Computed values

monticellite (CaMgSiO$_4$) in Pnma, no. 62 was studied in r2SCAN, where its formation enthalpy equals -3.23 eV per atom. Experimentally, it has a formation enthalpy of -2263.1 kJ/mol (monticellite, 298 K).
Within r2SCAN, double perovskite Ba$_2$EuSbO$_6$ is found to have an average volume per atom of 15.4 Å³ per atom. Measurements on it find a volume of 15.29 Å³/atom (diffraction).
Within evGW0, cubic diamond (C) (r2SCAN-optimized structure) is found to have a theoretical electronic band gap of 5.88 eV. Measurements on C (Fd-3m) find a band gap of 5.5 eV (diamond, 300 K).
Ag2GeS3 in Cmc21 was studied in PBE+D3, where its average volume per atom equals 21.9 Å³ per atom. Experiment gives it a volume of 22.06 Å³/atom (diffraction).
α-NiS in P6$_3$/mmc, no. 194 was studied in HSEsol, where its B$_0$ equals 120 GPa. In experiments on NiS (P63/mmc), the bulk modulus is 156 GPa (NiAs type, isothermal, powder XRD).
Within revPBE+D3, alpha-MoO$_3$ in Pnma, no. 62 (remark: D3 may have made this false) is found to have a formation enthalpy of -1.82 eV per atom. As measured, it has a formation enthalpy of -180.3 kcal/mol (orthorhombic MoO3 type, 298 K).
hexagonal Laves phase ScOs$_2$ was studied in LAK, where its spin contribution to the Os magnetic moment equals 0.17 μ_B.
Within r2SCAN+rVV10, GdSi in Pnma is found to have an a-axis length of 7.934 angstrom, a length of lattice vector b of 3.860 angstrom and a cell parameter along the c axis of 5.767 angstrom. Experiment gives it a = 7.973, b = 3.858, c = 5.753 Å (diffraction, on the paper's own axes).